Computed values

Task: estimate the LDA result for L12 Ni3Fe in Pm-3m.
Answer: net spin moment 1.17 μB per atom
Experimentally, it has a saturation moment per atom of 1.22 μB (single crystal, 300 K, atomically ordered, volume magnetization).

Q: What does LDA give for WTiO4 in Pnc2, #30 (remark: doubtful: it includes the strain energy of another functional's geometry)?
A: The heat of formation is -2.76 eV per atom.

Q: What does r²SCAN+D3(BJ) give for InB3N4 in C2/m, #12 (on the lattice of GaB3N4)?
A: The calculated energy band gap is 0.00 eV.

Q: What does rev-vdW-DF2 give for TaMoSe2Te2 in P3m1, #156?
A: The volume per atom is 23.7 Å³/atom.

Q: What does r2SCAN give for ScFeGe in P-62m, #189 (no spin)?
A: The DOS near E_F (about ±0.4 eV) is 0.598 states/eV per atom.

Task: estimate the AM05 result for Li6SiWTe8 in P-42m, #111 (+1.6% biaxial strain in the (001) plane).
Answer: volume per atom 37.6 Å³/atom

Q: What does PBEsol give for MnSeO4 in Cmcm (remark: not the ground state)?
A: The volume per atom is 13.0 Å³/atom.
As measured, MnSeO4 (Pnma) has a volume of 13.39 Å³/atom (diffraction).

Q: What does PBE+D3(BJ) give for W4As3Te2Cl3 in Pm, #6?
A: The average distance from the Cl site to its 3 nearest neighbors is 2.667 Å.

Q: What does rSCAN give for TiCoNi2Al4 in Pm, #6 (remark: doubtful: it includes the strain energy of another functional's geometry)?
A: The heat of formation is -0.29 eV per atom.

Q: What does SevenNet-l3i5+D3(BJ) (machine-learned potential) give for CuGaSeTe in I2_12_12_1, #24?
A: The heat of formation is -0.31 eV per atom.

Task: estimate the PET-MAD-S 1.6 (machine-learned potential) result for La2TiMoN4 in P-6m2.
Answer: elastic tensor component C44 96.29 GPa, Poisson's ratio (Voigt–Reuss–Hill average) 0.260, speed of sound (longitudinal, polycrystalline) 6.560 km s⁻¹, transverse acoustic velocity v_T in polycrystalline form 3.734 km s⁻¹ and elastic Debye temperature θ_D 527.1 K

Task: estimate the PBE+D3(BJ) result for WSTe in P-3m1, #164 (P-3m1 order with 15% unlike pairs).
Answer: volume per atom 20.6 Å³/atom

Q: What does PBEsol give for ordered Sc0.5Al0.5N in P3m1, #156 (+1.5% biaxial strain in the (0001) plane)?
A: The ε_∞ (isotropic average) is 5.984.

Task: estimate the PBE result for Cd4HgTe5 in I-4.
Answer: heat of formation -0.37 eV per atom

Q: What does CHGNet 0.3.0 (machine-learned potential) give for Re2MoO9 in Cmmm?
A: The volume per atom is 15.1 Å³/atom.

Q: What does PBEsol give for TiNbN2 in P4/mmm, #123 (+1.6% uniaxial strain along [001]) (remark: doubtful: the k-mesh, or the interpolation on it, may be too coarse)?
A: The DOS near E_F (about ±0.2 eV) is 0.470 states/eV per atom and the average band velocity magnitude at E_F is 7.538 10⁵ m/s.

Task: estimate the PBEsol result for rock-salt InAs in Fm-3m, #225.
Answer: volume per atom 22.5 Å³/atom
In experiments on InAs (F-43m), the volume is 27.79 Å³/atom (diffraction).

Task: estimate the LDA result for CoVO4 in Cmmm.
Answer: mass density 5.497 g/cc, mean nearest-neighbour (NN) spacing 1.842 Å, unit-cell parameter a 6.109 Å, length of lattice vector b 6.180 Å, lattice constant c 2.782 Å and average distance from the Co site to its 6 nearest neighbors 1.837 Å

Task: estimate the GW (G0W0 from PBE) result for LiSbTe2 in R-3m, #166.
Answer: calculated energy band gap 1.07 eV

Q: What does r2SCAN give for Na2ZnBr4 in Pnma?
A: The unit-cell parameter a is 14.45 Å, the length of lattice vector b is 8.470 Å, the lattice constant c is 6.739 Å, the mass density is 3.471 g/cc, the mean nearest-neighbour (NN) spacing is 2.560 Å and the minimum first-shell distance around Na is 2.920 Å.
Experiment gives it a = 14.463, b = 8.53, c = 6.766 Å (diffraction, on the paper's own axes).

Q: What does MACE-MPA-0 (machine-learned potential) give for PbSiGe2 in P3m1, #156?
A: The bulk modulus B_0 is 51 GPa.

Q: What does PBEsol give for Heusler MgNi2Sn?
A: The DOS near E_F (about ±0.2 eV) is 0.518 states/eV per atom and the average band velocity magnitude at E_F is 6.355 10⁵ m/s.

Q: What does PBE give for NaLiTaVO6 in R3, #146 (-2.4% biaxial strain in the (11-20) plane) (remark: doubtful)?
A: The reciprocal of the direction-averaged inverse hole effective mass is 3.709 m₀.

Task: estimate the PET-OMat-S (machine-learned potential) result for Fe3CoNi2P3 in Amm2, #38.
Answer: bulk modulus B_0 196 GPa